a Pourbaix diagram (r²SCAN+rVV10, with tabulated energies of ions and oxides) run on Tl₂NiMn₂O₆ (R3̄) finished: highest atomic fraction in aqueous or gaseous species (excluding O and H atoms) at pH 14 over the potential range 0.6 to 1.5 V = 80 %, volume of oxygen-bearing solid products relative to the original volume at the maximum Pourbaix decomposition energy (pH 14, 0.6 to 1.5 V) = 0.4, maximum Pourbaix decomposition energy at pH 14 from 0.6 to 1.5 V = 0.40 eV atom⁻¹
a Pourbaix diagram (r²SCAN+U, with tabulated energies of ions and oxides) run on nickel orthotellurate (R3) finished: highest atomic fraction in aqueous or gaseous species (excluding O and H atoms) at pH 14 over the potential range 0.6 to 1.5 V = 100 %, volume of oxygen-bearing solid products relative to the original volume at the maximum Pourbaix decomposition energy (pH 14, 0.6 to 1.5 V) = 0.9